At the r2SCAN+rVV10 level, Cs2LiCoBr6 (P-3m1, #164) shows a net moment of 0.00 μB/atom.

According to r²SCAN, Li2O2 (Pnnm, #58) has an electronic permittivity of 2.53, a lowest optical vibration of 87 cm⁻¹, a highest vibration at Γ, with the longitudinal shift of 881 cm⁻¹ and a polar coupling factor 1/ε∞ − 1/ε0 of 0.249.

According to r²SCAN, BiGaO3 (Cm, #8) has a net moment of 0.00 μB/atom.

According to r2SCAN+rVV10, CsAsO2 (Pbcm, #57) has a net moment of 0.00 μB/atom.

According to r²SCAN, W2Ir3Zn (P-6m2, #187) has a theoretical band gap of 0.00 eV.

According to r2SCAN+rVV10, KNa2H3 (C2/m, #12) has a density of 1.48 g/cm³, an energy above competing phases of 34 meV/atom and a cohesive energy of 1.97 eV/atom.

At the r²SCAN level, CaPt (Cmcm, #63) (nonmagnetic calculation) shows a density of 8.56 g/cm³, a cohesive energy of 4.82 eV/atom and a states at Fermi level of 0.132 per eV per atom.

At the r2SCAN+rVV10 level, Li2MnAgB4 (P-6m2, #187) (remark: the magnetic order is undecided) shows a net moment of 0.33 μB/atom.

At the r²SCAN level, InTiS2 (R-3m, #166) shows a phonon-limited resistivity at 300 K along the best direction in r2SCAN of 44.59 μΩ cm, a ratio of the highest to the lowest resistivity by direction in r2SCAN of 3.28, a phonon-limited resistivity at 77 K by Ziman's formula in r2SCAN of 12.36 μΩ cm, a rise of the phonon-limited resistivity with temperature at 300 K in r2SCAN of 0.35 % per K, a Drude lifetime of the electrons at 300 K in r2SCAN of 4.2 fs and a plasma energy in r2SCAN of 4.48 eV.

At the PBEsol, at 300 K with vibrations level, MoP2 (P-6m2) shows a volume at 300 K with vibrations by PBEsol of 16.06 Å³ per atom.

At the PBEsol level, D022 TaAl3 (I4/mmm) shows a phonon-limited resistivity at 300 K of 23.5 μΩ cm. Experimentally, it has a resistivity of 141.9 μΩ cm.

At the r2SCAN+rVV10 level, KZnAs (P-6m2) shows a volume of 25.9 Å³/atom. As measured, KZnAs (P63/mmc) has a volume of 26.43 Å³/atom (diffraction).

According to r2SCAN+rVV10, K3SnS3 (C2/m, #12) has an energy of formation of -1.20 eV/atom.

According to r2SCAN+rVV10, V2O5 (P2_1/m, #11) (temperature: 300) has a lattice thermal conductivity in r2SCAN with dispersion forces at 300 K in the best direction of 6.2 W/(m K), a mean lattice thermal conductivity with one isotope of each element at 300 K by the Boltzmann equation in r2SCAN of 3.16 W/(m K), a mean width of the phonons, as a share of their frequency, in r2SCAN with dispersion forces at 300 K of 3.4 %, a share of the lattice thermal conductivity that is tunnelling between modes at 300 K by the Boltzmann equation in r2SCAN of 12 %, a share of the heat-carrying phonons' scattering that is by four-phonon collisions at 300 K by the Boltzmann equation in r2SCAN of 21 % and a free path beyond which half of the heat is carried at 300 K by the Boltzmann equation in r2SCAN of 4.5 nm.

According to r²SCAN, HgReO4 (P-1, #2) has a net moment of 0.00 μB/atom.

At the HSE06 level, NaSmSe2 (R3m, #160) (remark: 4f levels left out) shows a theoretical band gap of 2.54 eV.

At the r²SCAN level, KNbCl6 (F-43m, #216) shows an electronic permittivity by r2SCAN of 3.23.

At the r2SCAN+rVV10 level, CsAuTe (P-6m2, #187) shows a volume of 35.7 Å³/atom. In the lab, CsAuTe (Pmma) shows a volume of 39.55 Å³/atom (diffraction).

At the HSE06 level, KLi3TiSe4 (R3m, #160) shows a theoretical least direct gap of 3.51 eV.

According to r2SCAN+rVV10, Na3NdBi4 (P4/mmm) (remark: 4f moments left out) has a net moment of 0.00 μB/atom.

According to r²SCAN, Zr2CO (R-3m, #166) has a phonon-limited resistivity at 300 K of 17.0 μΩ cm.

According to r²SCAN, cubic spinel ZnGa2O4 has a net moment of 0.00 μB/atom.

At the phonons alone in PBEsol, at 300 K level, Ba3Ge2C6H3 (R3m, #160) shows a mean free path of electrons at 300 K of 19.9 nm.

According to PBE, LiBaCaAu (Pmmn, #59) has a density of 4.76 g/cm³, an energy above competing phases of 19 meV/atom, a cohesive energy of 2.54 eV/atom and a states at Fermi level of 0.59 per eV per atom.

According to G0W0 from r2SCAN (with r2SCAN's spin-orbit coupling added), Tl3PO4 (P-3, #147) has a theoretical least direct gap by G0W0 with spin-orbit coupling of 4.33 eV and a theoretical excess of the least direct gap over the band gap by G0W0 with spin-orbit coupling of 0.28 eV.

At the HSE06 level, CsNd2CuSe4 (Cmcm, #63) (remark: 4f levels left out) shows a theoretical band gap of 1.65 eV.

At the r2SCAN, of the electrons alone, at long wavelengths level, BaZn2Cl6 (P2, #3) shows a birefringence of 0.047 and a refractive index of 1.704.

According to HSE06, K2S2O6 (P321, #150) has a theoretical least direct gap of 7.03 eV.

According to r2SCAN, of the electrons alone, at long wavelengths, LiGeI3 (R3c, #161) has a birefringence of 0.066 and a refractive index of 2.640.

At the r2SCAN with the coupling to phonons level, Li3Tl (Fm-3m, #225) shows a Sommerfeld coefficient γ in r2SCAN of 5.58 mJ/(mol K²).

At the r²SCAN level, HfRh6Si3P (P-6m2) shows an energy of formation of -0.92 eV/atom.

According to r²SCAN, SrCu2GeAs (I4mm, #107) has a volume of 18.5 Å³/atom.